How well do first-principles methods describe MgH12TeO9 (R3)?

Lattice constant c
- calculated, GGA-PBEsol: 8.533 Å
- expt.: 8.979 Å

Lattice constant a
- calculated, GGA-PBEsol: 8.931 Å
- expt.: 9.029 Å